Simulation summary

formula; space group; case; measured; theory; remark; result
ZrSSe; -; 2D slab, biaxial strain ε_∥ = +1.6%; -; WC; doubtful; electron affinity χ 5.10 eV
zincblende GaN; F-43m; at 6 gigapascals; GaN (P63mc) at ambient pressure: volume = 11.52 Å³/atom (diffraction); DFT-PBEsol; -; atomic volume 11.0 Å3/atom